Computed values

We ran PET-OMat-S (machine-learned potential) on trimanganese silicide (#225) and found that its V/N is 11.1 Å^3/atom. In the lab, it shows a volume of 11.71 Å³/atom (diffraction).
When the (11-20) surface of Ge3Si (R3m) (4.0 Å film, hydrogen-capped) is calculated with PBEsol, the E_vac − E_VBM is 4.93 eV.
When the (10-10) surface plane of wurtzite zinc monoselenide (#186) (film thickness 10.3 Å) is calculated with HSE06+D3(BJ), the theoretical smallest direct gap is 2.846 eV. In the lab, ZnSe (P63mc) shows a band gap of 2.87 eV (at 15 K, by transmission spectroscopy, on a single crystal).
When the (1 0 0) surface plane of Ge2 Si2 Ta1 Ti1 (#5) (film thickness 4.3 Å) is calculated with WC (remark: doubtful: it includes the strain energy of another functional's geometry), the specific surface energy is 1.55 J/m^2.
When the (0 1 0) surface plane of Cu2 In1 La1 O4 (#12) (film thickness 9.1 Å) is calculated with SevenNet-l3i5 (machine-learned potential), the specific surface energy is 0.58 J/m^2.
We ran LDA on Zr substituting for Nb (site 4 of 6) in Nb6AsP5 (Cm) (1 in 18) (remark: doubtful: it includes the strain energy of another functional's geometry) and found that its substitution energy is -0.37 eV.
When the (110) surface of vacancy-ordered double perovskite Cs2PbCl6 (Fm-3m) (7.7 Å film) is calculated with PBEsol, the electron affinity is 5.67 eV.
When silicon(IV) oxide (#9) is calculated with SevenNet-0 (machine-learned potential), the V/N is 15.8 Å^3/atom. In experiments on it, the volume is 14.65 Å³/atom (diffraction).
When the (0 0 1) surface plane of magnesium metagermanate (#12) (film thickness 11.9 Å) is calculated with HSE06@PBE, the theoretical band gap is 4.19 eV. When bulk MgGeO3 (Pbca) is measured, the optical gap is 5.68 eV (polycrystal, 295 K, diffuse reflectance).
When germanium replacing lead (Ge(Pb)) in rock-salt lead monoselenide (#225) (1 out of 16) is calculated with LDA (remark: doubtful: it includes the strain energy of another functional's geometry), the substitution energy is 0.99 eV.
We ran PBEsol on a neutral Nb interstitial in LaYNb2O8 (C2) (24-atom cell) and found that its net magnetic moment of the simulation cell (spin only) is 1 μB and its maximum atom-resolved spin moment is 0.395 μB.
We ran PET-OMat-S (machine-learned potential) on the (101) surface of tetragonal InTe (I4/mcm) (8.3 Å film) and found that its specific surface energy is 0.29 J/m^2.